First-principles data

formula; space group; case; functional; remark; result; lab value
intermetallic Os2AgZn4Ga; R-3m; -; DFT (PBE); -; density of states within about 0.2 eV of the Fermi level 0.369 states/eV per atom; -
wurtzite GaP; -; -; GW (G₀W₀@PBEsol); -; calculated smallest direct gap 1.997 eV; GaP (P63mc): band gap = 2.19 eV (nanostructure, film, 10 K, photoluminescence excitation)
ordered Cd0.25Hg0.25Zn0.5S; P3m1; +2% equibiaxial strain in (10-10); SevenNet-l3i5+D3(BJ) (machine-learned potential); -; "energy relative to the unstrained cell 5.157 meV/atom; mean in-plane stress, positive in tension 1.836 GPa"; -
Ta3Mo2C5 (tantalum molybdenum carbide); Immm; +1% equibiaxial strain in (100); MACE-MPA-0 (machine-learned potential); -; volume 11.1 Å³/atom; -
intermetallic HfCo4Al8; I4/mmm; +3% equibiaxial strain in (110); MACE-MPA-0 (machine-learned potential); -; "energy relative to the unstrained cell 20.65 meV/atom; mean in-plane stress, positive in tension 7.603 GPa"; -
YGa2Al3N6 (yttrium gallium aluminum nitride); P3m1; -; DFT (PBE); -; mean electron effective mass 0.24 m_e; -
HfZr3Ti2N6 (hafnium zirconium titanium nitride); Cm; +1% equibiaxial strain in (001); DFT (PBEsol); -; "lattice constant a 10.50 Å; lattice constant b 3.175 Å; lattice constant c 8.870 Å; density 7.878 g/cm³; mean distance to the nearest neighbour 2.185 Å; shortest distance from Ti to its first shell of neighbours 2.102 Å"; -
Zn2HgSeTe2; P3m1; -; SevenNet-0 (machine-learned potential); -; lowest optical phonon at the zone centre (negative if imaginary) 27.26 cm⁻¹; -
ordered WS1.25Te0.75; P3m1; uniaxially strained by +2% along [1-100]; vdW-DF-cx; -; volume 20.5 Å³/atom; -
Li4SnO4 (lithium tin oxide); I4/m; -; DFT (PBEsol); -; formation energy -1.79 eV/atom; -
Bi2CuO4; I4/mmm; -; PBE+D3(BJ); doubtful; density of states within about 0.2 eV of the Fermi level 0.187 states/eV per atom; -
MgNiCr4O8 (magnesium nickel chromium oxide); F-43m; +1.2% equibiaxial strain in (111); DFT-LDA; -; net magnetic moment 0.89 μB/atom; -
hcp In; -; -; r2SCAN meta-GGA; -; volume 26.5 Å³/atom; In (I4/mmm): volume = 25.49 Å³/atom (diffraction)
Cu2ScAlO4; C2/m; -; DFT (PBE); -; mean electron effective mass 0.64 m_e; -
Zr2Ag; I4/mmm; +2% uniaxial strain along [100]; DFT (PBEsol); -; "density of states within about 0.2 eV of the Fermi level 0.587 states/eV per atom; mean Fermi velocity 4.060 10⁵ m/s"; -
AlN (aluminum nitride); Fm-3m; -; GW (G₀W₀@PBE); -; calculated band gap 6.19 eV; AlN (phase not stated): band gap = 6.2 eV (extrapolated to 0 K, Varshni fit)
cubic ZrBaO3; -; +1% equibiaxial strain in (110); rigid-ion Morse (force field); -; volume 15.0 Å³/atom; unstrained ZrBaO3 (Pm-3m): volume = 14.73 Å³/atom (diffraction)
Au3In2Sn; C2/m; -; AM05; -; formation energy -0.05 eV/atom; -
intermetallic IrCo2; P-3m1; P = 10 GPa; DFT (PBEsol); not the ground state; calculated band gap 0.00 eV; -
GaS; -; sheet, +1.5% biaxial strain in its plane; rev-vdW-DF2; -; electron affinity 4.24 eV; -
ordered Hg0.2Zn0.8Se0.8Te0.2; Imm2; -1.2% equibiaxial strain in (001); Stillinger-Weber (force field); -; volume 24.7 Å³/atom; -
intermetallic AgCu2Co2; R3m; -; vdW-DF-cx; -; net magnetic moment 0.65 μB/atom; -
GeS; R3m; +1.5% equibiaxial strain in (0001); r2SCAN meta-GGA; doubtful: it relaxed to a cell whose proportions differ from the given one's by over 8%; volume 21.1 Å³/atom; unstrained GeS (Pnma): volume = 20.48 Å³/atom (diffraction)
SnO2 (tin oxide); Fd-3m; cell parameters taken from TiO2; DFT-LDA; without LO-TO splitting; highest zone-center phonon frequency 1266 cm-1; unstrained SnO2 (rutile, P42/mnm): highest zone-centre phonon = 777 cm⁻¹ (single crystal, B2g mode)
Mo3S5Te; -; sheet, +1% biaxial strain in its plane; PET-MAD-S 1.6 (machine-learned potential); -; "energy relative to the unstrained cell 2.719 meV/atom; mean in-plane stress, positive in tension 1.382 N/m"; -
ZrRuCo5Ge6 (zirconium ruthenium cobalt germanide); Cmm2; +3% equibiaxial strain in (010); DFT (PBE); -; density of states within about 0.4 eV of the Fermi level 0.851 states/eV per atom; -
Zr3PtS8; R-3m; -3% biaxial strain in the (11-20) plane; r2SCAN meta-GGA; doubtful; mean electron effective mass 0.44 m_e; -
Y2SbTe2S; P-3m1; -; r2SCAN meta-GGA; -; formation energy -1.18 eV/atom; -
In5AlAs6 (indium aluminum arsenide); Cm; uniaxially strained by -1.5% along [100]; r2SCAN meta-GGA; -; "lattice constant a 22.06 Å; lattice constant b 4.272 Å; lattice constant c 7.415 Å; density 5.332 g/cm³; mean distance to the nearest neighbour 2.570 Å; shortest distance from In to its first shell of neighbours 2.610 Å"; -
wurtzite AlAs; P63mc; -; SCAN; -; lowest optical phonon at the zone centre (negative if imaginary) 79.53 cm⁻¹; -
ordered SnS1.75Se0.25; R3m; -; MACE-MPA-0 (machine-learned potential); -; volume 24.3 Å³/atom; -
WVS4; -; sheet, +1.6% biaxial strain in its plane; DFT (PBEsol); without LO-TO splitting; highest zone-center phonon frequency 413 cm-1; -